CaFeF6 (P-1) was studied in r2SCAN+U, where its atomic volume equals 13.9 Å^3/atom. strontium yttrium tantalate (I4/m) was studied in r2SCAN, where its atomic volume equals 14.1 Å^3/atom. When Sr2YTaO6 (P21/c) is measured, the volume is 14.04 Å³/atom (293 K, diffraction). CsNiI3 (P6_3/mmc) was studied in PBE, where its atomic volume equals 39.5 Å^3/atom. In the lab, CsNiI3 (P63/mmc) shows a volume of 36.41 Å³/atom (100 K, diffraction). HfPt2 (P6_3/mmc) was studied in PBE, where its atomic volume equals 17.4 Å^3/atom. barium metaborate (Pbcn) was studied in r2SCAN, where its atomic volume equals 14.1 Å^3/atom. In the lab, BaB2O4 (R3c) shows a volume of 13.85 Å³/atom (173 K, diffraction). Within r2SCAN, LaGa2 (I41/amd) is found to have an atomic volume of 23.8 Å^3/atom. In the lab, LaGa2 (P6/mmm) shows a volume of 23.72 Å³/atom (293 K, diffraction). Within r2SCAN, Ba2TaN3 (Cmc21) is found to have an atomic volume of 21.1 Å^3/atom. Within HSE06, K2ZnSiS4 (I-4) is found to have an atomic volume of 24.9 Å^3/atom. Within r2SCAN, LaAgAs2 (P4/nmm) is found to have an atomic volume of 22.7 Å^3/atom. BaGe6 (R-3c) was studied in r2SCAN, where its atomic volume equals 25.1 Å^3/atom. As measured, BaGe6 (Cmcm) has a volume of 22.73 Å³/atom (293 K, diffraction). NdCoGe (P4/nmm) was studied in r2SCAN, where its atomic volume equals 20.1 Å^3/atom. Measurements on it find a volume of 19.38 Å³/atom (diffraction). Within r2SCAN, CePt5P (P4/mmm) is found to have an atomic volume of 16.9 Å^3/atom. WCoSi (F-43m) was studied in r2SCAN+rVV10, where its atomic volume equals 13.9 Å^3/atom. K2TiN2 (Ibam) (no spin) was studied in r2SCAN+rVV10, where its atomic volume equals 18.1 Å^3/atom. zirconium(I) bromide (C2/m) was studied in PBE, where its atomic volume equals 26.1 Å^3/atom. As measured, ZrBr (R-3m) has a volume of 24.86 Å³/atom (diffraction). Within r2SCAN, Ca2CuO2F2 (I4/mmm) is found to have an atomic volume of 12.4 Å^3/atom. Within r2SCANh, KAs3O4Cl2 (P1) is found to have an atomic volume of 21.5 Å^3/atom. post-aragonite CaCO3 (Pmmn) was studied in r2SCAN+rVV10, where its atomic volume equals 10.3 Å^3/atom. As measured, CaCO3 (R-3c) has a volume of 12.14 Å³/atom (diffraction). Within r2SCAN, LuNi3Zn2 (P6/mmm) is found to have an atomic volume of 14.1 Å^3/atom. Au2ICl3 (Cc) was studied in r2SCAN, where its atomic volume equals 32.8 Å^3/atom. ZnCo3Fe8O16 (Pm) was studied in r2SCAN+U, where its atomic volume equals 10.7 Å^3/atom. K2MnS2 (Ibam) was studied in r2SCAN+rVV10, where its atomic volume equals 26.1 Å^3/atom. Experiment gives it a volume of 27.06 Å³/atom (diffraction). NbVO4 (P2_12_12_1) was studied in HSE06+D3, where its atomic volume equals 11.2 Å^3/atom. Within r2SCAN, TiTaH (P2) is found to have an atomic volume of 12.6 Å^3/atom.